DFT results

[HSE06] NaHSe (space group Amm2): calculated minimum direct energy gap = 3.043 eV, directional harmonic mean hole mass ⟨1/mh*⟩⁻¹ = 0.797 mₑ
[HSE06+D3(BJ)] AsOF (space group No. 33), +3% strain applied along the [001] axis: calculated minimum direct energy gap = 5.554 eV, strain energy = 0.967 meV/atom, uniaxial stress σ (positive in tension) = 0.603 GPa
[HSE12s] CsRb2As (space group Fm-3m): calculated minimum direct energy gap = 1.377 eV, directional harmonic mean hole mass ⟨1/mh*⟩⁻¹ = 0.884 mₑ, VRH shear modulus G = 6.71 GPa, VRH-averaged elastic modulus E = 17.61 GPa, elastic modulus C11 = 20.57 GPa, elastic modulus C12 = 13.18 GPa
[SCAN] Cu2Ga2Se3Te (space group No. 5), +2.4% shear, axes [100] and [010]: calculated minimum direct energy gap = 0.402 eV
[HSE06] Ga2AlSb3 (space group I-4m2), +1.2% uniaxial strain along [100]: calculated minimum direct energy gap = 0.983 eV
[TM] wurtzite gallium mononitride: calculated minimum direct energy gap = 1.885 eV; vs observed: band gap 3.4 eV (wurtzite, optical)
[DSH] InAlN2 (space group P3m1): calculated minimum direct energy gap = 1.916 eV; vs observed: Al0.5In0.5N (alloy, wurtzite, P63mc): optical gap 2.56 eV (film, sputtered on sapphire, degenerate n-type 10^20-10^21 cm-3, Burstein-Moss shifted)
[GGA-PBEsol] SrMgAsBr (space group No. 129), at the lattice parameters of BaMgAsBr: calculated minimum direct energy gap = 1.361 eV
[r²SCAN+rVV10] Sr2H4SeS3 (space group No. 8), uniaxially strained by -3% along [001], zero transverse strain: calculated minimum direct energy gap = 3.732 eV
[HSEsol] In3B2As5 (space group No. 44): calculated minimum direct energy gap = 0.638 eV, directional harmonic mean hole mass ⟨1/mh*⟩⁻¹ = 0.112 mₑ
[evGW0@r²SCAN] MgAl2Se4 (space group I-42m): calculated minimum direct energy gap = 3.910 eV
[HSE06] geikielite (magnesium titanium trioxide), -3% strain applied along the [0001] axis: calculated minimum direct energy gap = 5.285 eV; vs observed: unstrained MgTiO3 (R-3): band gap 3.7 eV (298 K)
[HLE17] barium zirconium oxide (space group No. 140), +4.5% shear, axes [110] and [001]: calculated minimum direct energy gap = 3.459 eV; vs observed: unstrained BaZrO3 (cubic perovskite, Pm-3m): smallest direct gap 4.86 eV (UV-visible transmittance)
[rVV10] GaBrI2 (space group No. 12): calculated minimum direct energy gap = 1.807 eV
[HSE12] Y2Se2Te (space group No. 71), at the lattice parameters of Sc2Se2Te: calculated minimum direct energy gap = 2.284 eV
[HSEsol] Sr3Ag2Cd2P4 (space group P-3m1): calculated minimum direct energy gap = 0.673 eV
[r²SCAN0] half-Heusler yttrium platinum antimonide, -2.25% strain applied along the [111] axis: calculated minimum direct energy gap = 1.464 eV; vs observed: unstrained YPtSb (F-43m): band gap 0.16 eV (high-temperature resistivity)
[HSE06+D3(BJ)] NaTaOCl4 (space group C2): calculated minimum direct energy gap = 4.151 eV, VRH shear modulus G = 13.29 GPa, VRH-averaged elastic modulus E = 33.93 GPa, VRH Poisson's ratio = 0.277
[GW (G₀W₀@PBEsol)] BAl4Sb5 (space group No. 82): calculated minimum direct energy gap = 1.931 eV
[LAK] Zr2PbGeS6Se2 (space group No. 8), 3 GPa: calculated minimum direct energy gap = 0.864 eV
[HISS] In2Al2P3Bi (space group No. 38): calculated minimum direct energy gap = 1.011 eV
[HSE06] ZnHfN2 (space group No. 141): calculated minimum direct energy gap = 2.402 eV
[HSEsol] ZrS2 (space group R-3m), at 0.5 GPa: calculated minimum direct energy gap = 2.333 eV
[GGA-PBEsol] RbSnSb (space group R3m), on the lattice of RbSnAs: calculated minimum direct energy gap = 0.959 eV
[evGW0@r²SCAN] stannite copper cadmium germanium selenide (space group No. 121), (001) biaxial strain, ε∥ = -3.6%, ε⊥ = 0: calculated minimum direct energy gap = 0.773 eV; vs observed: unstrained Cu2CdGeSe4 (I-42m): band gap 1.29 eV (300 K)
[revPBE0] In7As2Sb5 (space group No. 160), -1.5% strain applied along the [11-20] axis: calculated minimum direct energy gap = 0.342 eV, strain energy = 1.847 meV/atom, uniaxial stress σ (positive in tension) = -1.136 GPa
[HSE06] alpha-SnS (space group Pnma), +1% uniaxial strain along [001]: calculated minimum direct energy gap = 1.751 eV; vs observed: unstrained SnS (alpha-SnS, orthorhombic Pnma): smallest direct gap 1.3 eV (single crystal, 300 K, spectroscopic ellipsometry)
[DD-RSH-CAM] CsK2SbO4 (space group No. 121), 5 GPa: calculated minimum direct energy gap = 7.252 eV
[r²SCAN] Ba3SSe2 (space group No. 164), at the lattice parameters of Pb3SSe2: calculated minimum direct energy gap = 1.971 eV
[HISS] BaSr2CaTe4 (space group No. 10), +0.5% (100) biaxial strain: calculated minimum direct energy gap = 2.647 eV
[HSE06] LuSF (space group No. 129): calculated minimum direct energy gap = 2.339 eV
[HSE06] orthorhombic cadmium metastannate: calculated minimum direct energy gap = 2.610 eV; vs observed: band gap 3.0 eV (powder)